Computed values

According to r²SCAN, the (010) face of LuRuB$_{4}$ (Pbam) (5.7 Å film) has a surface energy of 3.12 J m-2.
At the PBE level, a 2D slab of Ge$_{4}$H shows an EA of 4.23 eV.
According to LDA, RbKSr$_{6}$ (P$\bar{6}$m2) has a density of states N(E) averaged over approximately E$_{F}$ ± 0.4 eV of 0.874 states/eV per atom.
According to PBE, the (11-20) surface of FePtNi2 (P-6m2) (6.6 Å film) has an average nearest-neighbor distance of 2.467 angstrom, a slab thickness between the outermost nuclei of 5.366 angstrom and a minimum atomic pair distance r$_{min}$ of 2.399 angstrom.
According to LDA, Cs2TlFeF6 (Fm-3m) has an a of 8.970 angstrom. Measurements on it find a = 9.222 Å (cubic elpasolite).
According to PET-OMat-S+D3(BJ) (machine-learned potential), a 2D slab of In$_{2}$SeS (P$\bar{3}$m1) (2 layers) has a cleaving energy of 0.33 J m-2.
According to PBEsol, Ga substituting for Si (site 1 of 2) in GeSi$_{2}$N$_{4}$ (P2$_{1}$/m) (1 in 8) has an a of 7.806 angstrom, a lattice parameter b of 2.986 angstrom, a c of 7.803 angstrom, an average nearest-neighbor distance at the 4-coordinate dopant site of 1.873 angstrom and a per-atom volume change ΔV/V$_{0}$ of 2.213 %.
At the PBEsol level, Cl substituting for O (4-fold site) in SrPbTi$_{2}$O$_{6}$ (P4mm) (16.7% Cl) shows an a of 5.493 angstrom, a c of 5.100 angstrom, a ⟨d$_{NN}$⟩ at the dopant site of 2.375 angstrom and a per-atom volume change ΔV/V$_{0}$ of 26.95 %.
At the LDA level, C substituting for N (site 2 of 2) in β-Si3N4 (P63/m) (6.25% C) shows a net spin magnetic moment per cell of 1 Bohr magnetons and a largest atomic spin magnetic moment of 0.704 Bohr magnetons.
At the PBE level, the (11$\bar{2}$0) face of NaLiAl$_{2}$S$_{4}$ (P3m1) (5.8 Å film) shows an ionization potential of 5.82 eV.
According to PBEsol, the (11$\bar{2}$0) face of SiGe (P$\bar{3}$m1) (4.0 Å film, hydrogen-capped) has an EA of 2.90 eV.
According to PBEsol, the (100) surface plane of tetragonal NdNi2Si2 (neodymium nickel silicide) (I4/mmm, no. 139) (4.0 Å slab) has a vacuum work function of 3.98 eV.
According to PBE0@PBE, a 2D slab of InGaSeTe has a computed largest energy gap near the Fermi level of 1.973 eV and a computed E$_{LUMO}$ − E$_{HOMO}$ of 1.973 eV.
According to HSE06, TiSnO$_{4}$ (Cmmm) has a computed minimum direct energy gap of 3.200 eV.
According to PET-OMat-S (machine-learned potential), Sn substituting for Al (next to 6 Al and 8 Ru) in Ru$_{2}$Cu$_{3}$Al$_{5}$ (P4/mmm) (1 in 20) has a substitutional energy of 1.26 eV.
At the PBEsol level, In$_{3}$GaSbP$_{3}$ (R3m) shows a mass per unit volume of 5.008 g/cc, an average nearest-neighbor distance of 2.491 angstrom, an a of 8.365 angstrom, a c of 10.32 angstrom, a mean bond length at the P site for 4-fold coordination of 2.530 angstrom and a mean bond length at the Sb site for 4-fold coordination of 2.694 angstrom.
At the rev-vdW-DF2 level, the (10-10) surface of delta′-NbN (P63/mmc) (10.2 Å film) shows a vacuum work function of 3.98 eV. In the lab, NbN (phase not stated) shows a work function of 3.92 eV.
At the PBEsol level, a (110) surface slab of Sc$_{2}$PtZn (about 9 Å thick, with Mg for the outermost Sc) shows an average nearest-neighbor distance of 2.717 angstrom, a z$_{max}$ − z$_{min}$ of the atomic positions of 7.151 angstrom and a nearest-neighbor distance between a substituted site and the rest of the film of 2.797 angstrom.
At the r²SCAN level, the (11$\bar{2}$0) face of Ge$_{2}$SiC (P3m1) (7.1 Å film) shows an average nearest-neighbor distance of 2.046 angstrom, a slab thickness between the outermost nuclei of 6.569 angstrom and a minimum atomic pair distance r$_{min}$ of 1.883 angstrom.
According to PBE+rVV10L, the (100) face of CdZn$_{2}$S$_{3}$ (I$\bar{4}$m2) (5.9 Å film) has an EA of 3.95 eV.
At the HSE06@PBE level, the (11-20) surface of LiZnSb (P63mc) (8.7 Å film) shows a computed band gap of 1.12 eV.
According to PBE, HfZr$_{2}$N$_{3}$ (P$\bar{3}$m1) has an a of 3.235 angstrom and a c of 7.931 angstrom.
At the PBE level, a neutral Cu interstitial in Sc2InGaO6 (P-3m1) (30-atom cell) shows a computed largest energy gap near the Fermi level of 0.975 eV and a computed E$_{LUMO}$ − E$_{HOMO}$ of 0.000 eV.
According to PBE, the (110) face of VCoCuAl (P4mm) (3.9 Å film) has a surface energy of 1.80 J m-2.
According to PBE+D3(BJ), Au substituting for Mg in MgAl$_{2}$S$_{2}$Se$_{2}$ (R$\bar{3}$m) (under -2.4% of biaxial strain in the (0001) plane (on the ordered crystal's own axes), 1 in 4) has a substitutional energy of 4.24 eV.
According to r²SCAN+D3(BJ), a 2D slab of BiSbS$_{3}$ (Cm) (2 layers) has a cleaving energy of 0.27 J m-2.
According to r²SCAN+SOC, Zr substituting for Hf in Ti3HfCN3 (R3m) (1 in 4) (remark: doubtful: it includes the strain energy of another functional's geometry) has a substitutional energy of 0.04 eV.
At the MS2 level, a sheet of CdCl2-type CoCl2 (R-3m) (3 layers) shows a largest atomic spin magnetic moment of 2.545 Bohr magnetons.
According to PBE, the (100) surface of Ni2Cu5 (C2/m) (8.2 Å film) has a vacuum work function of 4.38 eV.
At the PBE level, a neutral C antisite on the Ge site (site 1 of 2) in Ge$_{2}$Si$_{3}$C$_{5}$ (P3m1) (40-atom cell, from the pure elements) shows a defect formation energy of 2.37 eV.
According to r²SCAN, Sn substituting for Al in a sheet of AlS (1 in 18) has a vacuum work function of 4.03 eV.
At the HSE06@PBE level, the (110) surface of MgTe (F-43m) (9.2 Å film) shows a computed minimum direct energy gap of 3.302 eV. As measured, bulk MgTe (F-43m) has a band gap of 3.5 eV (quoted in the Experimental column of Table 1).